Calculations on the (001) surface plane of ZnSn2O5 (Cmcm, orthorhombic) (ZnO-terminated, with O beneath, from the bulk band edges) with r2SCAN yield a conduction band minimum below the vacuum level of 4.25 eV. With r2SCAN, we obtain for the (112) surface plane of Ag2BeSiS4 (I-4, tetragonal) (terminated by half a layer of S, with Ag2BeSi beneath, from the bulk band edges) a conduction band minimum below the vacuum level of 3.32 eV. Calculations on the (10-2) surface plane of CuV3O8 (P-1, triclinic) (O-terminated, with O beneath, from the bulk band edges) with HSE06 yield a conduction band minimum below the vacuum level of 6.08 eV. Calculations on the (10-11) surface plane of SrMgCoF6 (P-31c, trigonal) (terminated by F (out of SrF2), with Co and F beneath, from the bulk band edges) with HSE06 yield a conduction band minimum below the vacuum level of 1.94 eV. With r2SCAN, we obtain for the (01-12) surface of NaMn(CN)3 (R-3) (ending in Na (out of NaC) over N, C (out of NaC) and N, from the bulk band edges) a conduction band minimum below the vacuum level of 5.05 eV. Calculations on the (201) surface plane of TlEuMo2O8 (P4/nnc, tetragonal) (terminated by O (out of Mo2O2), with Tl (out of TlEu), O, half a layer of Mo2O2, O, O, Eu (out of TlEu), O, O, O, Mo2O (out of Mo2O2) and O beneath, from the bulk band edges) with r2SCAN yield a conduction band minimum below the vacuum level of 6.96 eV. With HSE06, we obtain for the (100) surface plane of tetragonal SrTiO3 (I4/mcm, tetragonal) (O-terminated, with SrTiO beneath, from the bulk band edges) a conduction band minimum below the vacuum level of 3.72 eV. Measurements on SrTiO3 (Pm-3m) find an electron affinity of 3.9 eV. Calculations on the (010) surface plane of SrCaMgSbP (Cmc21, orthorhombic) (Sr-terminated, with P beneath, from the bulk band edges) with r2SCAN+rVV10 yield a conduction band minimum below the vacuum level of 1.35 eV. With HSE06, we obtain for the (010) surface plane of Ca2SiF8 (C2/m, monoclinic) (terminated by 2 F, with Ca2SiF4 beneath, from the bulk band edges) a conduction band minimum below the vacuum level of 0.28 eV. Calculations on the (110) surface plane of Ba2GdNbO6 (I4/m, tetragonal) (O-terminated, with GdNbO2 beneath, from the bulk band edges) with r2SCAN yield a conduction band minimum below the vacuum level of 2.09 eV. With r2SCAN, we obtain for the (001) surface plane of CsNaMoO4·2H2O (P212121, orthorhombic) (O-terminated, with O and H beneath, from the bulk band edges) a conduction band minimum below the vacuum level of 2.24 eV. Calculations on the (100) surface plane of ordered Ge0.3125Si0.6875 (Cm, monoclinic) (GeSi3-terminated, with Ge2Si2, GeSi3 and GeSi3 beneath, from the bulk band edges) with HSE06 yield a conduction band minimum below the vacuum level of 4.03 eV. With HSE06, we obtain for the (001) surface plane of SmCuS2 (P21/c, monoclinic) (terminated by half a layer of S, with Cu beneath, from the bulk band edges) (remark: 4f levels left out) a conduction band minimum below the vacuum level of 3.71 eV. With r2SCAN+U, we obtain for the (001) surface plane of MgV4O8 (C2, monoclinic) (V2O2-terminated, with O beneath, from the bulk band edges) a conduction band minimum below the vacuum level of 3.98 eV. Calculations on the (100) surface of Ga4SbAs3 (P-43m) (ending in half a plane of SbAs over 2 Ga, from the bulk band edges) with r2SCAN+rVV10 yield a conduction band minimum below the vacuum level of 4.54 eV. Calculations on the (0001) surface of epsilon-InSe (P-6m2) (ending in Se over In, from the bulk band edges) with r2SCAN+rVV10 yield a conduction band minimum below the vacuum level of 4.70 eV. Experimentally, InSe (layered, R3m) has an electron affinity of 4.45 eV (few layers).